With PBEsol, we obtain for orthorhombic ZnSrF4 [#36] (on the lattice of BaZnF4) a conduction-band effective mass of 0.52 mₑ.
With HSE06@PBE, we obtain for hexagonal AlGaIn2O6 [#187] a computed Eg (direct) of 3.500 eV.
In the lab, TaC (Fm-3m) shows a volume of 11.04 Å³/atom (diffraction). Calculations on hexagonal TaC (tantalum carbide) [#186] with SevenNet-l3i5 (machine-learned potential) yield a V/N of 14.1 Å³ per atom.
With PW91, we obtain for trigonal Mg2STe [#156] a V/N of 28.3 Å³ per atom.
Calculations on orthorhombic ReMo3S8 [#25] (-3% biaxial strain in the (010) plane) with r2SCAN+D3(BJ) yield a V/N of 17.0 Å³ per atom.
With LDA, we obtain for tetragonal InBN2 [#115] (+1.5% uniaxial strain along [110]) a ΔE vs. the undeformed cell of 1.524 meV atom⁻¹ and an applied uniaxial stress (σ > 0 for tension) of 3.365 GPa.
Calculations on tetragonal Ti2CaBaO6 [#123] with LDA yield a computed Eg (direct) of 2.028 eV.
With PBE, we obtain for orthorhombic BaSi (barium monosilicide) [#63] (+1.5% biaxial strain in the (001) plane) (remark: doubtful) a ⟨vF⟩ of 2.986 10⁵ m/s.
Calculations on rhombohedral CdHgSTe [#160] (at 2 GPa) with PET-OMat-S (machine-learned potential) yield a V/N of 30.2 Å³ per atom.
With PBE+U, we obtain for Na6VMn2F18 [P-3m1] a magnetic moment of 0.26 μ_B/atom.
Calculations on cubic NbNa3S4 [#215] with PBEsol yield a modulus of rigidity (Hill average) of 3.17 GPa, a Hill-averaged Young's modulus of 8.50 GPa, an elastic stiffness constant C11 of 21.88 GPa, an elastic stiffness constant C12 of 2.31 GPa and an elastic stiffness constant C44 of 1.13 GPa.
With PBEsol, we obtain for ScBSb2 [Amm2] an E_f of 0.10 eV/atom.
In experiments on TaP (I41md), the highest zone-centre phonon is 411 cm⁻¹ (single crystal, Raman at room temperature). Calculations on TaP [I41md] with PBEsol (remark: without LO-TO splitting) yield a maximum zone-center phonon frequency (no LO-TO splitting) of 410 cm⁻¹.
Calculations on tetragonal ZnCdTe2 [#115] with GW (G0W0@PBE) yield a computed Eg (direct) of 1.693 eV.
With PBE, we obtain for HfTaNbC3 [P3m1] (on the lattice of VTaNbC3) a near-Fermi-level density of states (DOS, window half-width ≈ 0.2 eV) of 0.251 states/eV per atom.
Calculations on tetragonal HfZrPb2O6 [#99] with PBEsol yield a lowest ω_opt(Γ) (< 0 if imaginary) of -73.18 cm⁻¹, an average high-frequency dielectric constant of 6.167, a n_avg (long-wavelength limit, mean over directions) of 2.483 and a birefringence (ne − no) of -0.076.
Calculations on monoclinic Y4SbO4Cl [#10] with MACE-MPA-0 (machine-learned potential) yield a V/N of 18.7 Å³ per atom.
Calculations on orthorhombic Cu2CdZnF8 [#67] with SevenNet-0 (machine-learned potential) yield a largest normal-mode wavenumber at the simulation cell's Brillouin-zone center of 469.7 cm⁻¹ and a ΔE relative to the I422 configuration of -1.955 meV atom⁻¹.
With PET-OMat-S (machine-learned potential), we obtain for hexagonal InCu3NiCo3 [#187] an E_f of 0.17 eV/atom.
Calculations on rhombohedral NbMoN2 [#166] (on the lattice of ZrNbN2) with PBE yield a near-Fermi-level density of states (DOS, window half-width ≈ 0.2 eV) of 0.763 states/eV per atom and a ⟨vF⟩ of 4.887 10⁵ m/s.
With HSE06, we obtain for cubic Fe2HgS4 [#227] a maximum local spin moment of 1.164 μB.
With PBEsol, we obtain for a 2D sheet of SnZrPtSe6 a VBM depth below vacuum of 5.68 eV.
With PW91, we obtain for trigonal AlB2N2P [#156] (remark: doubtful: it includes the strain energy of another functional's geometry) an E_f of -0.78 eV/atom.
Calculations on rhombohedral NbLiS3 [#161] with PBE yield a hole effective mass (harmonic mean over directions) of 0.774 mₑ.
Calculations on trigonal InCu2GaO4 [#164] with HSE06 yield a computed Eg (direct) of 2.800 eV.
With PBE, we obtain for hexagonal AlTa3C2 [#194] (-2.25% biaxial strain in the (0001) plane, other dimensions held) a near-Fermi-level density of states (DOS, window half-width ≈ 0.4 eV) of 0.155 states/eV per atom, a ΔE vs. the undeformed cell of 25.75 meV atom⁻¹ and a mean biaxial stress (tension positive) of -14.40 GPa.
With MACE-MPA-0 (machine-learned potential), we obtain for hexagonal GaInS3 [#194] a V/N of 21.5 Å³ per atom.
With rev-vdW-DF2, we obtain for hexagonal In2PCl [#187] a hole effective mass (harmonic mean over directions) of 1.268 mₑ.
With revTPSS, we obtain for orthorhombic Al4TeSeP2 [#42] (at 3 GPa) a near-Fermi-level density of states (DOS, window half-width ≈ 0.2 eV) of 0.328 states/eV per atom.
With PBE, we obtain for monoclinic GaIn10Ge [#5] a V/N of 26.3 Å³ per atom.
With PBEsol, we obtain for tetragonal Cu2YLaSb4 [#99] (+1.2% biaxial strain in the (110) plane) a strain perpendicular to the (110) plane of -0.624 %.
When PbTiO3 (P4mm) is measured, the Debye temperature is 337 K (polycrystal, calorimetric, specific heat). With MACE-MPA-0 (machine-learned potential), we obtain for cubic lead titanate a vL (polycrystal) of 6.067 km s⁻¹, a polycrystalline transverse sound velocity of 3.335 km s⁻¹ and a Debye temperature from elastic wave velocities of 476.2 K.